DFT (r2SCAN) gives monoclinic InGa4P4Sb (Cm, no. 8) an average P-site bond length (4 nearest neighbors) of 2.425 Å.
DFT (r2SCAN) gives orthorhombic CdPb3SSe3 (Immm, no. 71) (Imm2 order with 42% unlike pairs) a volumetric mass density of 7.608 g/cc, a mean nearest-neighbour distance of 2.881 Å, a lattice parameter a of 8.568 Å, a unit-cell edge length b of 8.574 Å and a unit cell dimension c of 11.92 Å.
MACE-MPA-0 (machine-learned potential) predicts that triclinic Ba2OHI (P-1, no. 2) (P-1 order with 57% unlike pairs) has a Voigt–Reuss–Hill shear modulus of 10.91 GPa, a VRH Young's modulus of 27.71 GPa, a highest Γ-point phonon frequency of the simulation cell of 831.3 1/cm, an energy per atom referenced to the C2/m atomic arrangement of 18.11 meV atom⁻¹, a Poisson's ratio (Hill) of 0.270 and a longitudinal sound speed in the polycrystalline material of 2.755 km/s.
DFT (PBEsol) gives MgPbZn2Se2S2 (Cm) a lowest zone-center optical phonon frequency (negative if imaginary) of 29.37 1/cm, an orientationally averaged electronic relative permittivity εr,∞ of 8.263 and a direction-averaged n(0) of 2.874.
hybrid DFT (HSE06) predicts that hexagonal zirconium(II) oxide (at 10 GPa) has a near-Fermi-level density of states (DOS, window half-width ≈ 0.2 eV) of 0.015 states/eV per atom.
TASK gives monoclinic W4SeTe7 (Pm, no. 6) (+2.4% uniaxial strain along [100]) a computed lowest direct bandgap of 0.909 eV.
hybrid DFT (HSE06) gives monoclinic HfZrS2Se2 (Cm, no. 8) a computed VBM–CBM gap of 1.34 eV.
optPBE-vdW gives In5AlP3Sb3 (P3m1) a ΔEf of -0.15 eV per atom.
MACE-MPA-0 (machine-learned potential) predicts that Mo4CrMn3 (P4/mmm) (+3% biaxial strain in the (001) plane, other dimensions held) has an E_strain of 31.98 meV atom⁻¹ and a mean biaxial stress (tension positive) of 11.50 GPa.
PET-MAD-S 1.6 (machine-learned potential) gives orthorhombic MgIr2Al2 (Pmmn, no. 59) an incompressibility of 135 GPa.
DFT (LDA) predicts that HfFe4Al8 (I4/mmm) (at 10 GPa) has a net spin moment of 0.30 μB per atom.
G0W0+BSE gives scheelite strontium tungsten oxide (I4_1/a, no. 88) (+4.5% shear strain between [001] and [100]) an EB of the lowest-lying direct exciton of 1.799 eV, a first bright exciton energy EX of 5.648 eV and a n_BSE(589 nm) of 1.874. In experiments on unstrained SrWO4 (scheelite, I41/a), the refractive index is 1.8696 (at 546.1 nm, in the basal plane).
DFT (PBEsol) predicts that TiVO4 (Pmc21) has a ΔEf of -2.68 eV per atom.
MACE-MPA-0 (machine-learned potential) predicts that orthorhombic CdSnCu2O4 (Pmm2, no. 25) has a ΔEf of -0.83 eV per atom.
DFT (r2SCAN) predicts that trigonal ScInS2 (P-3m1, no. 164) has a C33 of 109.8 GPa, a C44 of 12.31 GPa, a Poisson's ratio (Hill) of 0.313, a longitudinal sound speed in the polycrystalline material of 4.504 km/s, a polycrystalline shear wave velocity of 2.350 km/s and a Debye temperature ΘD from the average sound velocity of 274.9 K.
hybrid DFT (HSE06) gives cubic potassium astatide (Fm-3m, no. 225) a computed VBM–CBM gap of 3.88 eV.
DFT (r2SCAN) predicts that tetragonal MnIrPt6 (I4/mmm, no. 139) has a V/N of 15.0 Å^3/atom.
DFT (r2SCAN) predicts that Ni9ZnP2 (P4/mmm) has a C33 of 297.2 GPa, a C44 of 102.6 GPa, a Poisson's ratio (Hill) of 0.326, a longitudinal sound speed in the polycrystalline material of 6.190 km/s, a polycrystalline shear wave velocity of 3.147 km/s and a Debye temperature ΘD from the average sound velocity of 479.2 K.
PET-MAD-S 1.6 (machine-learned potential) predicts that monoclinic LiGeBiSe3 (Pm, no. 6) has a V/N of 24.3 Å^3/atom.
MS2 gives hexagonal iron monostannide (P6/mmm, no. 191) (on the lattice of FeGe) a net spin moment of 0.65 μB per atom.
DFT (LDA) gives orthorhombic GeS (Pnma) a directionally averaged hole effective mass (harmonic mean) of 1.157 m_e. In the lab, it shows a hole mass of 2.44 m_e (orthorhombic layered, along c, 77 K, ARPES).
DFT (r2SCAN) gives monoclinic Hf2CoSi2 (C2/m, no. 12) (+3% biaxial strain in the (001) plane) (remark: doubtful) an E_strain of 29.99 meV atom⁻¹.
SevenNet-0 (machine-learned potential) predicts that tetragonal BaCe4Y4 (I4/mmm, no. 139) (remark: doubtful: it relaxed to a cell whose proportions differ from the given one's by over 8%) has a V/N of 33.5 Å^3/atom.
RPA@r²SCAN gives V5Ge (P-62m) a ΔEf of -0.03 eV per atom.